Computed values

Bi₂Mo₂O₉ (P2₁/c)
functional: r2SCAN+D3
remark: D3 may have made this false; of the electrons alone, at long wavelengths
refractive index: 2.25
birefringence: 0.0517

neodymium hexaboride (NdB₆) (Pm3̄m)
functional: vdW-DF-cx
lattice constant a: 4.126 Å
observed: a = 4.128 Å (cubic)

cubic perovskite barium lithium fluoride
functional: DFT (PBE)
remark: of the electrons alone, at long wavelengths
refractive index: 1.61
birefringence: 0.000
observed: refractive index = 1.544 (powder, at 589 nm, grain immersion)

SrCu₂O₂ (I4₁/amd), geometry: r2SCAN
functional: DD-RSH-CAM with spin-orbit coupling
calculated band gap: 4.15 eV
observed: band gap = 3.34 eV (polycrystal, spectroscopic ellipsometry)

fluorite-type AuIn₂
functional: r2SCAN+D4
longitudinal speed of sound: 3.19 km/s
transverse speed of sound: 1.50 km/s
Debye temperature: 176 K
observed: Debye temperature = 187 K (CaF2 type, calorimetric, from 1.4-4.2 K heat capacity, low-temperature calorimetry)

chalcopyrite CuAlS2 (I-42d)
functional: B3LYP
elastic constant C33: 108 GPa
elastic constant C44: 51.2 GPa
elastic constant C66: 49.3 GPa

diarsenic pentoxide (As₂O₅) (P2₁2₁2₁)
functional: DFT-LDA
volume: 11.9 Å³ per atom
observed: volume = 12.07 Å³/atom (diffraction)

perovskite sodium trifluoromanganate
functional: revTPSS
isotropic shear modulus: 25.5 GPa
isotropic Young's modulus: 67.1 GPa
isotropic Poisson's ratio: 0.314
elastic constant C11: 110 GPa
elastic constant C12: 39.5 GPa
elastic constant C13: 49.1 GPa

skutterudite CeOs₄P₁₂
functional: B3LYP
isotropic shear modulus: 123 GPa
isotropic Young's modulus: 298 GPa
isotropic Poisson's ratio: 0.209
elastic constant C11: 336 GPa
elastic constant C12: 88.1 GPa
elastic constant C13: 88.1 GPa

cubic perovskite rubidium calcium trifluoride
functional: revPBE+D3
elastic constant C33: 98.0 GPa
elastic constant C44: 20.0 GPa
elastic constant C66: 20.0 GPa

CrBr3 (R-3)
functional: revPBE
remark: it relaxed far from the starting structure
lattice constant a: 6.552 Å
lattice constant c: 25.645 Å
observed: a = 6.29, c = 18.3 Å (DO5)

europium hexaboride (EuB₆) (Pm3̄m)
functional: BLYP
net magnetic moment: 0.98 μB per atom
observed: net moment = 1 μB/atom